- HfO8SiSn2 (space group C2/m), Ge incorporated on the Sn sublattice, site fraction 1/6: GGA-PBEsol (remark: doubtful: it includes the strain energy of another functional's geometry) substitution energy 0.07 eV
- AlCoCuW (space group P4mm): GGA-PBEsol lattice constant a 2.793 angstrom, lattice constant c 6.415 angstrom, ρ 11.06 g/cm³, mean NN distance 2.456 angstrom, shortest nearest-neighbor distance 2.380 angstrom
- α-BrNTi (space group Pmmn), S incorporated on the Br sublattice, S doping level: 25%: PBE+D3(BJ) (remark: doubtful: the moment doesn't fit the electron count, so bands are partly filled on this k-mesh) total spin moment per cell 0.520 μB, maximum local spin moment 0.214 μB
- InN3ScY (space group Imm2), Sn incorporated on the In sublattice, site fraction 1/9: GGA-PBE calculated width of the largest electronic gap close to EF 1.213 eV, calculated energy separation between the highest filled and lowest empty states 0.000 eV
- CdI2-type I2Mg: vdW-DF-cx G_VRH 11.75 GPa, Young's modulus (Voigt–Reuss–Hill average) 29.17 GPa, elastic modulus C11 49.47 GPa, elastic modulus C12 13.75 GPa, elastic modulus C13 7.54 GPa, elastic modulus C33 24.32 GPa
- Al4Ga2InP8Sc (space group Pm): r²SCAN me* 0.64 m_e
- D023 ZrAl3 (space group I4/mmm), Hf substituting for Zr, 25% Hf: LAK N(E) within ~0.4 eV of EF 0.261 states/eV per atom
- NV, (11-20)-cut slab, thickness of about 8 Å, with substitution of the outermost V by W: GGA-PBEsol (remark: doubtful) mean NN distance 2.013 angstrom, thickness between the outermost atoms 6.809 angstrom, nearest-neighbour distance from a substitution site to the rest of the slab 1.976 angstrom
- SSeZn2 (space group P-4m2): HSE06@PBE calculated width of the largest electronic gap close to EF 2.733 eV, calculated energy separation between the highest filled and lowest empty states 2.733 eV
- YP (space group Fm-3m), (001) surface, 11.2 Å film: GGA-PBEsol work function Φ 4.06 eV
- CaF8Mg3 (space group Pm-3m): PET-MAD-S 1.6 (machine-learned potential) (remark: doubtful: the cell and its end members may not have kept one structure) ΔE_mix vs. Fm-3m CaF2 and Fm-3m MgF2 38.04 meV/atom
- HfPtS4 (space group P2/m), atomically thin sheet, 2 layers thick: GGA-PBEsol VBM depth below vacuum 6.16 eV
- SSeW (space group P-3m1): PBE+D3(BJ) calculated min. direct gap 1.171 eV [experiment: SSeW (alloy, P63/mmc): optical gap 1.77 eV (1 layer, micro-photoluminescence peak)]
- Co2NiSi6 (space group I4/mmm), (100) facet, t_film = 3.8 Å: GGA-PBEsol mean NN distance 2.274 angstrom, film thickness measured between the outermost atomic centers 2.058 angstrom, shortest nearest-neighbor distance 2.253 angstrom
- CoTi (space group P4/mmm): PET-OMat-S (machine-learned potential) (remark: doubtful: the cell and its end members may not have kept one structure) mixing energy relative to Ti and Co in the Fm-3m structure -428.2 meV/atom
- MoW2N3 (space group P31c), Sn substituting for W (site 1 of 2), 1 in 12: TPSS N(E) within ~0.4 eV of EF 0.445 states/eV per atom
- TiFeSb, (110) film, about 8 Å thick, with Mn for the outermost Ti: LDA work function Φ 4.64 eV
- Ag (space group Fm-3m): EAM (force field) V/N 17.1 Å3/atom [experiment: volume 17.06 Å³/atom (diffraction)]
- H5La2 (space group I4_1/amd), neutral H vacancy (14-fold site), supercell of 28 atoms, under lanthanum-rich conditions: MACE-MPA-0 (machine-learned potential) E_f -0.36 eV
- PdNiSi (space group P-62m): GGA-PBE lattice constant a 6.155 angstrom, lattice constant c 3.504 angstrom, ρ 8.372 g/cm³, mean NN distance 2.380 angstrom, shortest nearest-neighbor distance 2.336 angstrom
- 3R-GaSe, atomically thin sheet, thickness 1 layer: PET-OMAD-S+D3(BJ) (machine-learned potential) cleavage energy Ecl 0.48 J m-2
- Al2Ga2InN6Y (space group Cm): optB88-vdW (remark: doubtful: it includes the strain energy of another functional's geometry) ΔE_mix vs. Cm InGaAlN3 and Cm YGaAlN3 5.353 meV/atom
- Au3CuSn4 (space group C2/m): GGA-PBEsol shortest nearest-neighbor distance 2.598 angstrom
- GeN8Si4Zr (space group Pm): GFN1-xTB (tight binding) highest zone-center phonon frequency of the computed cell 977.6 cm^-1
- NbP (space group I4_1md), (110) facet, t_film = 7.0 Å: GGA-PBEsol surface formation energy 2.51 J m-2
- WZ InP, (10-10) facet, t_film = 10.9 Å: GGA-PBE electron affinity χ 4.20 eV [experiment: InP (F-43m): electron affinity 4.4 eV (300 K)]
- AlNaSi (space group P4/nmm), Ge incorporated on the Al sublattice, site fraction 1/8: GGA-PBEsol substitution energy 0.56 eV
- wurtzite AsIn (space group P6_3mc), (11-20) facet, t_film = 6.4 Å: LDA VBM depth below vacuum 5.35 eV [experiment: AsIn (F-43m): ionisation energy 5.3 eV (photoemission threshold)]
- Al2B2NP3 (space group Pm): SCAN (remark: doubtful: it includes the strain energy of another functional's geometry) ΔEf -0.45 eV atom⁻¹
- C4HfTa3 (space group R-3m), B incorporated on the C sublattice (next to 2 Hf and 4 Ta), biaxial ε∥ = +3% on (111), doping level 1/16: GGA-PBE N(E) within ~0.4 eV of EF 0.312 states/eV per atom
- B2NP (space group Pmc2_1): GFN1-xTB (tight binding) V/N 8.8 Å3/atom
- AsB3GaN3 (space group Cm), atomically thin sheet, 2 layers thick: PBE+D3(BJ) mean NN distance 1.567 angstrom, thickness between the outermost atoms 10.45 angstrom, average interlayer spacing 6.768 angstrom